evGW0@PBEsol run on Mg2NBr (space group No. 160) finished: computed band gap = 3.10 eV
HSEsol+SOC run on Ge3Pb11 (space group No. 160) finished: computed band gap = 0.00 eV
rigid-ion Morse (force field) run on tetragonal rutile SnO2, (110) in-plane biaxial strain of +1.2% finished: volume = 12.2 Å³ per atom [lab value: unstrained SnO2 (P42/mnm): volume 11.91 Å³/atom (diffraction)]
hybrid DFT (HSE06) run on WPtCd (space group No. 129), (001) in-plane biaxial strain of -1.5% finished: computed band gap = 0.00 eV